Computed values

## CaCuP [P63/mmc], Cd substituting for Cu, 25% Cd
RPBE results
DOS near E<sub>F</sub> (about ±0.4 eV): 0.248 states/eV per atom

## ordered PbSi<sub>0.5</sub>Ge<sub>0.5</sub>Sn [P3m1]
PBEsol results
DOS near E<sub>F</sub> (about ±0.4 eV): 0.183 states/eV per atom
mixing enthalpy with respect to P3m1 Si<sub>3</sub>GeSn<sub>2</sub> and P3m1 Pb<sub>3</sub>GeSn<sub>2</sub>: 61.77 meV/atom

## NbWO<sub>4</sub> [P-6m2], neutral oxygen vacancy (next to 3 Nb), 24 atoms per supercell
PBE+D3(BJ) results
remark: doubtful
DOS near E<sub>F</sub> (about ±0.4 eV): 0.332 states/eV per atom

## rock-salt ZrC [Fm-3m]
PBEsol results
DOS near E<sub>F</sub> (about ±0.4 eV): 0.159 states/eV per atom
VRH shear modulus G: 170.8 GPa
aggregate Young's modulus Y (VRH): 413.4 GPa
C<sub>11</sub>: 497.6 GPa
C<sub>12</sub>: 107.4 GPa
C<sub>44</sub>: 156.4 GPa
expt.: shear modulus = 173 GPa (face-centred cubic), Young's modulus = 400 GPa (ceramic, typical value), C11 = 470 GPa (roughly, at room temperature, from phonon dispersion curves), C12 = 98.7 GPa (cubic, single crystal, 298 K), C44 = 159.3 GPa (cubic, single crystal, 298 K)